Calculated properties

Compound	Symmetry	Case	Method	Remark	Result	lab value
θ-Al2Cu	I4/mcm	-	EAM (force field)	-	volume 14.7 Å³/atom	volume = 14.96 Å³/atom (diffraction)
CaCu<sub>4</sub>Pt intermetallic	P-6m2, no. 187	-	GGA-PBEsol	-	average DOS within approximately ±0.4 eV of the Fermi level 0.310 states/eV per atom; enthalpy of mixing ΔH<sub>mix</sub> from the P6/mmm end members CaCu<sub>5</sub> and CaPt<sub>5</sub> -100.1 meV per atom	-
rock-salt SnSe	Fm-3m	-	HSE06	-	calculated max. energy gap near E<sub>F</sub> 0.334 eV; calculated ε(lowest unoccupied) − ε(highest occupied) 0.334 eV	SnSe (orthorhombic layered, Pnma): band gap = 0.98 eV (80 K, optical absorption)
CaCdF<sub>4</sub> (calcium cadmium fluoride)	R-3m, no. 166	-	HSE06@PBE	-	calculated E<sub>g</sub>^dir 6.831 eV	-
Bi2Sb2SeTe5	C2/m	sheet, 1 layer	HSE06@PBE	-	VBM depth below vacuum 5.37 eV	-
W<sub>2</sub>Mo<sub>5</sub> intermetallic	C2/m, no. 12	(110) slab, 13.0 Å thick	GGA-PBE	-	average DOS within approximately ±0.2 eV of the Fermi level 0.737 states/eV per atom	-
PbCdSSe	P6<sub>3</sub>mc, no. 186	(10-10) slab, 7.1 Å thick	GGA-PBE	-	electron affinity 3.75 eV	-
InGaSe2	Pm	-	PET-OMat-S+D3(BJ) (machine-learned potential)	-	K<sub>0</sub> 30 GPa	-
Ge<sub>2</sub>AsP	-	2D sheet	HSE06	doubtful: it includes the strain energy of another functional's geometry	mixing energy relative to isostructural GeP and GeAs sheets 3.82 meV per atom	-
As<sub>4</sub>S<sub>3</sub>Se<sub>3</sub>	Cm, no. 8	-	PET-OMat-S+D3(BJ) (machine-learned potential)	without LO-TO splitting	maximum zone-center phonon frequency (no LO-TO splitting) 329 cm-1	-
cubic gallium arsenide	-	(110) slab, 6.0 Å thick	PBE+D3(BJ)	-	γ<sub>surf</sub> 0.85 J/m2	surface energy = 0.86 J/m² (zinc-blende, (110) face)
InGaSSe	R3m, no. 160	-	PBEsol+D3(BJ)	-	hole effective mass (harmonic mean over directions) 0.179 m_0	-
WSSe	P-6m2, no. 187	point defect Nb<sub>W</sub> (next to 6 S), 1 in every 8 substituted	LDA	doubtful: it includes the strain energy of another functional's geometry	substitution energy -0.99 eV	-
GeC	P-6m2	sheet, 3 layers	LDA	-	VBM depth below vacuum 5.18 eV	-
In<sub>3</sub>Ga<sub>9</sub>TeSe<sub>2</sub>S<sub>9</sub>	P31m, no. 157	-	PBE+D3(BJ)	-	hole effective mass (harmonic mean over directions) 0.351 m_0; enthalpy of mixing ΔH<sub>mix</sub> from the P3m1 end members InGa<sub>3</sub>SeS<sub>3</sub> and InGa<sub>3</sub>TeS<sub>3</sub> -2.846 meV per atom	-
Li<sub>2</sub>VBiO<sub>6</sub> (lithium vanadium bismuth oxide)	R3, no. 146	-	HSE06	-	calculated E<sub>g</sub> 2.40 eV	-